formula, symmetry, case, theory, remark, result, experiment
tetragonal AlIn4CuSe8, P-42m, -, HSE06, -, calculated widest gap near the Fermi level 1.289 eV; calculated gap between filled and empty levels 1.289 eV, -
trigonal BaKSb, P31m, -, HSE06, -, calculated widest gap near the Fermi level 1.204 eV; calculated gap between filled and empty levels 1.204 eV, -
chalcopyrite InAgTe2, -, "Al-for-In substitution (Al_In), 10% Al doping", SCAN0, -, calculated widest gap near the Fermi level 1.923 eV; calculated gap between filled and empty levels 1.923 eV, undoped InAgTe2 (I-42d): band gap = 1.0 eV (bulk)
rhombohedral In4TlI5, R-3m, "neutral In antisite on the I site (In_I) (site 1 of 3), supercell of 30 atoms", vdW-DF2, "doubtful: the moment doesn't fit the electron count, so bands are partly filled on this k-mesh", calculated widest gap near the Fermi level 0.918 eV; calculated gap between filled and empty levels 0.000 eV, -
rhombohedral HfIn2MnO6, R3, "neutral vacancy on the In sublattice (V_In) (site 2 of 2), supercell of 40 atoms", HSE06, doubtful, calculated widest gap near the Fermi level 1.947 eV, -
1T-PtS2, P-3m1, -, r2SCAN+D3(BJ), -, calculated widest gap near the Fermi level 0.755 eV; calculated gap between filled and empty levels 0.755 eV, band gap = 0.95 eV (layer-type structure)
ilmenite-type ZnGeO3, R-3, "Co-for-Zn substitution (Co_Zn), 25% Co doping", HISS, -, calculated widest gap near the Fermi level 5.273 eV; calculated gap between filled and empty levels 5.273 eV; net spin moment of the cell 3 μB; largest spin moment on one atom 2.692 μB, -
rhombohedral ZrBaO3, R-3c, -, DSH, -, calculated widest gap near the Fermi level 5.885 eV; calculated gap between filled and empty levels 5.885 eV, "ZrBaO3 (perovskite, Pm-3m): band gap = 5.0 eV (powder, optical spectroscopy)"
triclinic Hf2Ca2Ge2O9Cl, P1, middle pair, HSE06, -, calculated widest gap near the Fermi level 3.634 eV; calculated gap between filled and empty levels 3.634 eV, -
triclinic Zn4Hg2STe5, P1, -, r2SCAN, -, calculated widest gap near the Fermi level 0.623 eV; calculated gap between filled and empty levels 0.623 eV, -
tetragonal SnZnAg2S4, I-42m, "Y-for-Ag substitution (Y_Ag), sublattice concentration 1/8", r2SCAN, -, calculated widest gap near the Fermi level 0.335 eV; calculated gap between filled and empty levels 0.000 eV, -
Ga5AlN3P3, Cm, "neutral P vacancy (site 1 of 3), 36-atom cell", r2SCAN, -, calculated widest gap near the Fermi level 0.223 eV; calculated gap between filled and empty levels 0.000 eV, -